DD-r2SCANH with spin-orbit coupling predicts that In2CdSiN4 (I-42m) has an excess of the least direct gap over the band gap by DD-r2SCANH of 0.47 eV.

DFT (r2SCAN) gives Pd3S (Cmcm) a magnetic moment of 0.00 μB per atom.

DFT (r2SCAN) gives the (11-20) Mo6HoSe8 surface (R-3) a work function of 5.16 eV.

DFT (r2SCAN) predicts that the (10-10) TiZr2N surface (P6_3/mmc) (slab: large) has an adsorption energy of CO by r2SCAN of -3.658 eV.

DFT (r2SCAN) predicts that the (100) surface of Ti3Pt7 (C2/m) has a surface energy of 2.02 J/m².

hybrid DFT (HSE06) predicts that AgMn16Cr7O32 (P-1) has a formation energy of -2.02 eV per atom.

r2SCAN+U gives the (103) MnCa2F6 surface (I4/mmm) a surface energy of 0.47 J/m².

DFT (r2SCAN) gives the (110) ZrLiGe surface (P4/nmm) a work function of 3.18 eV.

r2SCAN+rVV10 gives the (311) D03 Mg3La surface a work function of 3.25 eV.

DFT (r2SCAN) predicts that the (210) Rh2Zr4N surface (Fd-3m) has a surface energy of 2.13 J/m².

the study of a defect (r2SCAN, against HSE06's band edges) predicts that the lithium interstitial (Li_i) in orthorhombic YF3 (Pnma) has a defect's formation energy in mid-gap, under the growth that favours it of -1.61 eV and a mid-gap cost of interstitial Li from its element of -2.03 eV.

DD-r2SCANH with spin-orbit coupling predicts that Ga10Ge2O19 (Pm) has an excess of the least direct gap over the band gap by DD-r2SCANH of 0.00 eV.

the study of a defect (r2SCAN, against HSE06's band edges) predicts that the chlorine interstitial (Cl_i) in B4C (Cm) has a defect's formation energy in mid-gap, under the growth that favours it of 8.71 eV and an interstitial's formation energy in mid-gap, from its element of 7.26 eV.

HSE06+D3 predicts that InGeS3 (P-31m) has a formation energy of -0.54 eV per atom.

evGW0 from r2SCAN predicts that cubic SrGeO3 has a least direct gap by evGW0 of 3.57 eV. As measured, SrGeO3 (Pm-3m) has a smallest direct gap of 3.5 eV (cubic perovskite).

DFT (r2SCAN) predicts that the (112) WNb surface (Cmmm) has a work function of 4.20 eV.

DFT (r2SCAN) predicts that the (101) surface of AuInTe2 (I-42d) (remark: on the Au side of (101), next to Au) has a barrier to splitting gaseous H2 in r2SCAN of 0.805 eV, a transition-state energy for splitting H2 in r2SCAN of 0.80 eV and an energy of H2's fragments side by side in r2SCAN of 0.63 eV.

DFT (r2SCAN) predicts that MoSc2Ba3O9 (P-3m1) has a formation energy of -3.25 eV per atom.

r2SCAN+rVV10 gives TlTmTe2 (R-3m) a volume of 33.4 Å³ per atom.

the study of a defect (r2SCAN, against HSE06's band edges) predicts that the magnesium interstitial (Mg_i) in N-Nb2O5 (C2/m) has a defect's formation energy in mid-gap, under the growth that favours it of -2.27 eV and an interstitial's formation energy in mid-gap, from its element of -6.00 eV.

DFT (r2SCAN) gives a neutral nitrogen vacancy (VN) in NbLiN2 (Pnma) (N-rich growth conditions) a formation energy of 2.21 eV.

DFT (r2SCAN) predicts that the (105) ordered BeSn0.875Ge0.125As2 surface (I-4) has a surface energy of 0.90 J/m².

DFT-PBEsol predicts that Ru32Mg31SiP32 (Cm) has a volume of 14.4 Å³ per atom.

DFT (r2SCAN) predicts that CuScGe (Pnma) has a magnetic moment of 0.00 μB per atom.

r2SCAN+rVV10 predicts that Ca5Rh (Pnma) has a volume of 33.8 Å³ per atom.

r2SCAN+rVV10 gives AgTmTe2 (P-3m1) a density of 7.93 g/cm³ and an energy above competing phases of 8 meV/atom. Measurements on AgTmTe2 (trigonal, CuScS2 type, P3m1) find a density of 7.93 g/cm³ (X-ray).

DFT (r2SCAN) predicts that the (010) Bi3RhMn surface (Cmmm) has a work function of 3.96 eV.

r2SCAN+rVV10 predicts that AuKI3 (P2_1/c) has a bulk modulus of 14 GPa.

r2SCAN+rVV10 predicts that the (11-21) Al2ScB6 surface (P6/mmm) has a surface energy of 2.10 J/m².

r2SCAN+rVV10 predicts that Cu16Mg8Ge7IrTe32 (C2) has a formation energy of -0.29 eV per atom.

DFT (r2SCAN) gives inverse Heusler GaCoFe2 a resistivity times mean free path of 8.2 10⁻¹⁶ Ω m², a resistivity times mean free path, along the best axis of 8.2 10⁻¹⁶ Ω m², a resistivity times mean free path, along the worst axis of 8.2 10⁻¹⁶ Ω m² and a spin polarisation of the current, negative for the minority spin of 76 %.

DFT (r2SCAN) predicts that the (11-21) Pd5Ba surface (P6/mmm) has a surface energy of 1.24 J/m².